Computed values

According to PBEsol, the (100) surface of Ir2Ni8Zn (C2/m) (12.2 Å film) has a specific surface energy of 3.40 J/m². Experimentally, bulk TiSe2 (1T, normal state (1x1x1), P-3m1) has a band gap of 0.07 eV (300 K, earlier equilibrium experiments). At the HISS level, the (001) surface plane of titanium diselenide (Fd-3m, No. 227) (slab thickness = 7.5 Å) shows a calculated VBM–CBM gap of 0.79 eV. According to vdW-DF-cx+U+SOC, a (0001) film of Y3Co2 (approx. thickness 12 Å, La instead of the outermost Y) has an average DOS within approximately ±0.2 eV of the Fermi level of 0.588 states/eV per atom. According to r2SCAN+SOC, the point defect Ti_Ta in TaRhNiZn (I-4m2, No. 119) (on 1 of 8 sublattice sites) (remark: doubtful: it includes the strain energy of another functional's geometry) has an energy of substitution of -0.82 eV. At the PBEsol level, the neutral point defect V_Te in ordered ZnS0.75Te0.25 (P-4m2, No. 115) (simulation box of 32 atoms) shows a mean radial displacement of the defect's first coordination shell (positive outward) of -0.207 angstrom and a greatest distance moved by any host atom of 0.712 angstrom. According to HSE06, a (010) film of FeCo2B (about 10 Å thick, with Pd for the outermost Co) has a magnetic moment of 1.24 μB per atom. At the HSE06 level, V6Mo5In (Immm, No. 71) shows a volume of 14.5 Å^3/atom. According to r2SCAN+D3(BJ), B substituting for C (next to 3 Hf and 3 Zr) in Hf3ZrC2N2 (R3m) (1 in 8) has an average DOS within approximately ±0.4 eV of the Fermi level of 0.213 states/eV per atom. According to r²SCAN, MnFePt6Ni (Fmm2, No. 42) has a volume of 14.4 Å^3/atom. At the LDA level, cubic palladium diselenide shows an average DOS within approximately ±0.4 eV of the Fermi level of 0.570 states/eV per atom. According to PBEsol, the (100) surface plane of In3Ga2PSb4 (Imm2, No. 44) (slab thickness = 8.8 Å) has a VBM depth below vacuum of 4.55 eV. At the BEEF-vdW level, a (10-10) film of Ti2Rh3Cu (~7 Å slab cut parallel to {211} of the cubic parent structure, with Mn occupying the outermost Cu sites) shows a magnetic moment of 0.31 μB per atom. According to PBEsol, a (0001) film of MgAg3 (approx. thickness 7 Å, Cd instead of the outermost Ag) has an average DOS within approximately ±0.2 eV of the Fermi level of 0.416 states/eV per atom. According to PET-OMAD-S (machine-learned potential), the (100) surface plane of BaZrWN4 (P21/m, No. 11) (slab thickness = 10.9 Å) has a specific surface energy of 0.95 J/m². At the r²SCAN level, the (100) surface plane of cerium disulfide (P4/nmm, No. 129) (slab thickness = 4.0 Å) shows a VBM depth below vacuum of 7.03 eV. At the GFN1-xTB (tight binding) level, Ga substituting for Ge (site 3 of 4) in Ge7Si3 (I-4m2) (1 in 21) shows a calculated highest occupied to lowest unoccupied eigenvalue gap of 0.000 eV.